ordered Bi2Te0.5Se0.5 [P-3m1, no. 164] / PBE / DOS near EF (about ±0.4 eV): 0.459 states/eV per atom
HgO6SeW [P-421m, no. 113] / rev-vdW-DF2 / theoretical bandgap energy: 2.2 eV
As3Ga2In [Imm2, no. 44], 1 GPa / PBEsol / bulk modulus K: 69 GPa
Ni3Sn4 [C2/m, no. 12] / PBE / V/N: 18 A^3/atom; vs experimental value: volume 17.86 Å³/atom (diffraction)
S3SeWZr [P3m1, no. 156], (0001) biaxial strain, ε = +2.4% / GFN1-xTB (tight binding) (remark: doubtful: it relaxed to a cell whose proportions differ from the given one's by over 8%) / V/N: 20 A^3/atom
FeMnP2Se6, two-dimensional structure / HSE06 / total magnetic moment per atom: 0.9 Bohr magnetons per atom
SSeTi, two-dimensional structure, uniaxial strain εyy = -2.4%, y in-plane and ⊥ shortest lattice vector / LDA+SOC / DOS near EF (about ±0.2 eV): 0.246 states/eV per atom
ordered NiGa0.4Al0.6 [P4/mmm, no. 123] / PBE / formation energy from the elements: -0.5 eV atom⁻¹
CuPt-ordered In0.5Ga0.5Sb, biaxially strained by +1.5% in the (0001) plane, cell otherwise fixed / PET-OMat-S (machine-learned potential) / minimum optical phonon frequency ω_min at the Γ point (imaginary modes negative): 31.54 cm⁻¹
GeNiPtSi [Pmn21, no. 31], +3% [010] uniaxial strain / LDA / DOS near EF (about ±0.2 eV): 0.270 states/eV per atom / E(ε) − E(0): 5.172 meV atom⁻¹ / uniaxial stress (+ tensile, − compressive): 3.517 GPa
Sn2Ti2Zn2Zr [Fmmm, no. 69] / AM05 (remark: doubtful: the average over energy may be far from the value at the Fermi level itself, and can even change the other way) / DOS near EF (about ±0.2 eV): 0.728 states/eV per atom
Bi2S3 [R-3m, no. 166], (0001) biaxial strain, ε = +0.75% / rev-vdW-DF2 / V/N: 26 A^3/atom; vs experimental value: unstrained Bi2S3 (Pnma): volume 25.11 Å³/atom (diffraction)
β-Br4Ge, (001) biaxial strain, ε = +4.5% / CHGNet 0.3.0+D3(BJ) (machine-learned potential) / V/N: 35 A^3/atom; vs experimental value: unstrained Br4Ge (P21/c): volume 34.68 Å³/atom (93 K, diffraction)
HfZr [Pm-3m] / PBEsol / formation energy from the elements: 0.1 eV atom⁻¹
Sc7YN8 [C2/m] / PBE / formation energy from the elements: -1.8 eV atom⁻¹
Ge4Si5Sn3 [P3m1, no. 156], biaxially strained by -1.5% in the (0001) plane, cell otherwise fixed / PBE / E(ε) − E(0): 5.561 meV atom⁻¹ / average in-plane stress (tensile positive): -2.396 GPa
ordered Mg0.5Zn0.5Te [P3m1, no. 156] / SevenNet-l3i5 (machine-learned potential) / minimum optical phonon frequency ω_min at the Γ point (imaginary modes negative): 40.14 cm⁻¹
ordered Hf1.5Zr0.5Mo0.5W0.5N3 [R3, no. 146], (0001) biaxial strain, ε = +1.2% / r2SCAN / length of lattice vector a: 5.279 angstrom / c lattice constant: 17.22 angstrom / D_calc: 11.88 g/cm³ / average nearest-neighbor distance ⟨dNN⟩: 2.240 angstrom / shortest bond length from W to its first coordination sphere: 2.209 angstrom / longest center-to-vertex distance in the W coordination polyhedron: 2.259 angstrom
K2BiAsSnS6 [P3], +3% biaxial strain in the (0001) plane, other dimensions held / r2SCAN / average nearest-neighbor distance ⟨dNN⟩: 2.594 angstrom / shortest bond length from As to its first coordination sphere: 2.306 angstrom / longest center-to-vertex distance in the As coordination polyhedron: 2.306 angstrom
Co3Ni2Pd2 [R3m, no. 160] / PET-OMat-S (machine-learned potential) / Voigt–Reuss–Hill shear modulus: 81.40 GPa / Hill Young's modulus EH: 213.2 GPa / elastic stiffness constant C11: 322.8 GPa / elastic stiffness constant C12: 133.6 GPa / elastic stiffness constant C13: 107.7 GPa / elastic stiffness constant C33: 333.0 GPa
HfGeO4 [R-3m] / PBEsol / harmonic mean of the directional hole effective masses: 0.915 m_e
AgAu7In3Ni5 [Amm2, no. 38] / MACE-MPA-0 (machine-learned potential) / minimum optical phonon frequency ω_min at the Γ point (imaginary modes negative): 26.73 cm⁻¹
layered perovskite F4K2Ni / MACE-MPA-0 (machine-learned potential) (remark: not the ground state) / V/N: 16 A^3/atom; vs experimental value: volume 15.06 Å³/atom (diffraction)
BaH9Re [P63/mmc, no. 194] / LDA / theoretical bandgap energy: 3.5 eV
NaNdS2 [R-3m, no. 166], (0001) biaxial strain, ε = +1% / revPBE / total magnetic moment per atom: 0.8 Bohr magnetons per atom
AgAuCl3Cs2I3 [Amm2, no. 38], Amm2 site ordering, fraction of unlike pairs = 67% / r2SCAN (remark: doubtful: it includes the strain energy of another functional's geometry) / relative energy vs. Fmm2 ordering: -5.917 meV atom⁻¹
As2CdSn2 [R-3m, no. 166] / LDA / minimum optical phonon frequency ω_min at the Γ point (imaginary modes negative): 70.00 cm⁻¹
ReSiY [P4/nmm, no. 129], same cell size and shape as YMnSi / RPBE / theoretical bandgap energy: 0.0 eV
In4P2BiSb [Cm] / r2SCAN+rVV10 / DOS near EF (about ±0.2 eV): 0.055 states/eV per atom
W6Mo [Fmmm], +0.75% uniaxial strain along [010] / EAM (force field) / V/N: 16 A^3/atom
AgAsBrNi [R3m, no. 160], 4.5 GPa / RPBE / DOS near EF (about ±0.2 eV): 0.619 states/eV per atom / average electron speed at the Fermi level: 3.430 10⁵ m/s
Ta [Im-3m], +1.5% biaxial strain in the (001) plane / PBEsol / V/N: 18 A^3/atom; vs experimental value: unstrained Ta (Im-3m): volume 18.01 Å³/atom (diffraction)